Calculated properties

When D8m pentamolybdenum trisilicide (pH: 7) is calculated with a Pourbaix diagram (r2SCAN, with tabulated energies of ions and oxides), the driving force to decompose in water at pH 7 and 0 V is 1.51 eV per atom, the share of its atoms other than O and H that dissolve or leave as gas at pH 7 and 0 V is 38 % and the volume of the solids with oxygen that it turns into at pH 7 and 0 V, over its own is 1.4.